## monoclinic NaBa2CoN3 [P2_1/m, No. 11]
r²SCAN results
maximum local magnetic moment: 1.42 μB
magnetization: 0.00 T
lowest energy among non-FM spin configurations, referenced to FM: -33 meV per magnetic atom

## tetragonal MnTiN2 [P4/nmm, No. 129]
r²SCAN results
maximum local magnetic moment: 3.45 μB
magnetization: 0.00 T
unsigned degree of spin polarisation at EF: 0.00 %
lowest energy among non-FM spin configurations, referenced to FM: -96 meV per magnetic atom

## triclinic GdPd15PSe31 [P1, No. 1]
r²SCAN+rVV10 results
remark: the magnetic order is undecided
maximum local magnetic moment: 7.00 μB
magnetization: 0.08 T
lowest energy among non-FM spin configurations, referenced to FM: 0.0 meV per magnetic atom

## CrNb10VAsTe15 [Pm]
r²SCAN results
maximum local magnetic moment: 2.96 μB
magnetization: 0.04 T
unsigned degree of spin polarisation at EF: 8 %
lowest energy among non-FM spin configurations, referenced to FM: -21 meV per magnetic atom

## full-Heusler Mn2TiSi
r²SCAN results
maximum local magnetic moment: 1.33 μB
magnetization: 0.49 T
unsigned degree of spin polarisation at EF: 100 %

## orthorhombic La4MgSi4 [Pnma, No. 62]
r²SCAN results
maximum local magnetic moment: 0.14 μB
magnetization: 0.08 T
unsigned degree of spin polarisation at EF: 1 %
lowest energy among non-FM spin configurations, referenced to FM: 12 meV per magnetic atom

## orthorhombic Mn3Fe3Ga2 [Pmmm, No. 47]
r²SCAN results
maximum local magnetic moment: 3.41 μB
magnetization: 0.00 T
unsigned degree of spin polarisation at EF: 0.00 %
lowest energy among non-FM spin configurations, referenced to FM: -14 meV per magnetic atom

## Cu5AuGe5BO18 [P1]
r²SCAN+U results
maximum local magnetic moment: 0.70 μB
magnetization: 0.00 T
lowest energy among non-FM spin configurations, referenced to FM: -23 meV per magnetic atom

## tetragonal UCo2Ge2 [I4/mmm, No. 139]
r²SCAN results
maximum local magnetic moment: 2.30 μB
magnetization: 0.04 T
unsigned degree of spin polarisation at EF: 11 %
lowest energy among non-FM spin configurations, referenced to FM: -70 meV per magnetic atom

## orthorhombic Ni7Cu4Al [Pmmm, No. 47]
r²SCAN results
remark: the magnetic order is undecided
maximum local magnetic moment: 0.44 μB
magnetization: 0.21 T
unsigned degree of spin polarisation at EF: 46 %
lowest energy among non-FM spin configurations, referenced to FM: 2 meV per magnetic atom

## triclinic VP2O7 [P-1, No. 2]
r²SCAN results
remark: the magnetic order is undecided
maximum local magnetic moment: 0.80 μB
magnetization: 0.09 T
lowest energy among non-FM spin configurations, referenced to FM: 0.0 meV per magnetic atom

## Cs4RbTh10Ga24 [Pmma]
r²SCAN+rVV10 results
remark: the magnetic order is undecided
maximum local magnetic moment: 0.07 μB
magnetization: 0.00 T
unsigned degree of spin polarisation at EF: 6 %

## K4SnO [F-43m]
r²SCAN results
remark: the magnetic order is undecided
maximum local magnetic moment: 0.04 μB
magnetization: 0.03 T
unsigned degree of spin polarisation at EF: 100 %

## Zr3AuGa [Pmn21]
r²SCAN results
remark: the magnetic order is undecided
maximum local magnetic moment: 0.16 μB
magnetization: 0.00 T
unsigned degree of spin polarisation at EF: 0.00 %
lowest energy among non-FM spin configurations, referenced to FM: -2 meV per magnetic atom

## Mn5Ga2Al [I4/mmm]
r²SCAN results
maximum local magnetic moment: 3.81 μB
magnetization: 0.00 T
unsigned degree of spin polarisation at EF: 0.00 %
lowest energy among non-FM spin configurations, referenced to FM: -67 meV per magnetic atom

## monoclinic NiSnF8 [C2/m, No. 12]
r²SCAN+rVV10 results
maximum local magnetic moment: 0.75 μB
magnetization: 0.00 T

## orthorhombic SrCuO2
r²SCAN+U+rVV10 results
maximum local magnetic moment: 0.58 μB
magnetization: 0.00 T
lowest energy among non-FM spin configurations, referenced to FM: -159 meV per magnetic atom

## tetragonal FeGa [P4/mmm, No. 123]
r²SCAN results
maximum local magnetic moment: 2.61 μB
magnetization: 0.00 T
unsigned degree of spin polarisation at EF: 0.00 %
lowest energy among non-FM spin configurations, referenced to FM: -134 meV per magnetic atom

## tetragonal Zr2Se [P4/nmm, No. 129]
r²SCAN+rVV10 results
remark: the magnetic order is undecided
maximum local magnetic moment: 0.24 μB
magnetization: 0.07 T
unsigned degree of spin polarisation at EF: 38 %
lowest energy among non-FM spin configurations, referenced to FM: 0.0 meV per magnetic atom

## orthorhombic Mo7S13 [Pmma, No. 51]
r²SCAN+D4 results
maximum local magnetic moment: 0.43 μB
magnetization: 0.00 T
unsigned degree of spin polarisation at EF: 0.00 %
lowest energy among non-FM spin configurations, referenced to FM: -25 meV per magnetic atom

## trigonal Co2ZnSb [P-3m1, No. 164]
r²SCAN results
maximum local magnetic moment: 2.06 μB
magnetization: 0.00 T
unsigned degree of spin polarisation at EF: 0.00 %
lowest energy among non-FM spin configurations, referenced to FM: -8 meV per magnetic atom

## Cr4O3(AsO4)2 [P-1]
r²SCAN results
maximum local magnetic moment: 2.36 μB
magnetization: 0.00 T
lowest energy among non-FM spin configurations, referenced to FM: -82 meV per magnetic atom

## Zr5Ge4 [Cmce]
r²SCAN results
maximum local magnetic moment: 0.12 μB
magnetization: 0.07 T
unsigned degree of spin polarisation at EF: 14 %
lowest energy among non-FM spin configurations, referenced to FM: 5 meV per magnetic atom

## Ni3GaTe2 [P63/mmc]
r²SCAN results
maximum local magnetic moment: 0.45 μB
magnetization: 0.02 T
unsigned degree of spin polarisation at EF: 2 %

## hexagonal Sc2AlN [P6_3/mmc, No. 194]
r²SCAN results
maximum local magnetic moment: 0.14 μB
magnetization: 0.13 T
unsigned degree of spin polarisation at EF: 7 %
lowest energy among non-FM spin configurations, referenced to FM: 16.3 meV per magnetic atom

## tetragonal Os3IrAl5Si [P4mm, No. 99]
r²SCAN results
remark: the magnetic order is undecided
maximum local magnetic moment: 0.12 μB
magnetization: 0.01 T
unsigned degree of spin polarisation at EF: 28 %
lowest energy among non-FM spin configurations, referenced to FM: 1.8 meV per magnetic atom

## tetragonal VMnP [P4/nmm, No. 129]
r²SCAN+rVV10 results
maximum local magnetic moment: 2.07 μB
magnetization: 0.00 T
unsigned degree of spin polarisation at EF: 0.00 %

## triclinic BiMn3(IO3)(SeO3)7 [P1, No. 1]
HSE06 results
remark: the magnetic order is undecided
maximum local magnetic moment: 2.58 μB
magnetization: 0.06 T
lowest energy among non-FM spin configurations, referenced to FM: -1 meV per magnetic atom

## Heusler Co2HfSn [Fm-3m]
r²SCAN results
maximum local magnetic moment: 1.23 μB
magnetization: 0.39 T
unsigned degree of spin polarisation at EF: 100 %
lowest energy among non-FM spin configurations, referenced to FM: 126 meV per magnetic atom
experiment: saturation moment per atom = 0.3875 μB

## triclinic Sc6TiNb5O24 [P-1, No. 2]
r²SCAN results
remark: the magnetic order is undecided
maximum local magnetic moment: 0.68 μB
magnetization: 0.03 T
lowest energy among non-FM spin configurations, referenced to FM: 0.0 meV per magnetic atom

## monoclinic NaMn4CoBi4 [C2/m, No. 12]
r²SCAN results
maximum local magnetic moment: 4.01 μB
magnetization: 0.87 T
unsigned degree of spin polarisation at EF: 9 %
lowest energy among non-FM spin configurations, referenced to FM: 9 meV per magnetic atom

## orthorhombic LaY2SbN [Cmcm, No. 63]
r²SCAN results
maximum local magnetic moment: 0.14 μB
magnetization: 0.00 T
unsigned degree of spin polarisation at EF: 0.00 %